DFT results

When CuIn2PSe2 in I-4m2, no. 119 (under 8 GPa) is calculated with r2SCAN, the volume change is -9.465 %. We ran PBEsol on Ga2Al2PN3 in P3m1, no. 156 and found that its bulk modulus is 146 GPa. When GaAl2BAs4 in P3m1 (on the lattice of GaAl2BP4) is calculated with HISS+SOC, the theoretical minimum direct band gap is 1.273 eV. We ran LDA on As4Se3Te3 in Cm and found that its theoretical energy band gap is 0.27 eV. Experiment gives As2Se1.5Te1.5 (alloy, amorphous) an optical gap of 0.94 eV (optical absorption edge). When Be2PN3 in Cmc21, no. 36 is calculated with r2SCAN, the mean atomic volume is 7.8 Å³/atom. When Hf2PdSb3 in P-4m2, no. 115 is calculated with WC, the mean density of states in a window of roughly ±0.2 eV centred on EF is 0.543 states/eV per atom. We ran GLLB-SC on Zn3SeTe2 in I-4m2, no. 119 and found that its reciprocal of the direction-averaged inverse hole effective mass is 0.239 m0. We ran HSE06 on Sr4As2ClBr in P2/m, no. 10 (ε_biax = +2% in the (100) plane, all other strains zero) and found that its theoretical minimum direct band gap is 2.034 eV. We ran PBEsol+U on Gd3HfO in P-4m2, no. 115 and found that its theoretical energy band gap is 0.00 eV. We ran r²SCAN+rVV10 on Sn2ZrS3Te3 in P3m1, no. 156 (remark: without LO-TO splitting) and found that its ω_max(Γ) is 313 cm⁻¹. When AuIn4AlTe8 in P-42m (on the lattice of AgIn4AlTe8) is calculated with r2SCAN, the mean nearest-neighbor separation is 2.728 angstrom and the average distance from the Au site to its 4 nearest neighbors is 2.754 angstrom. When Mn2FeGa in F-43m, no. 216 is calculated with HSE12, the total magnetic moment per atom is 2.89 Bohr magnetons per atom. In experiments on Mn2FeGa (tetragonal Heusler (D0_22-type), I4/mmm), the saturation moment per atom is 0.1775 μB (5 K, magnetometry).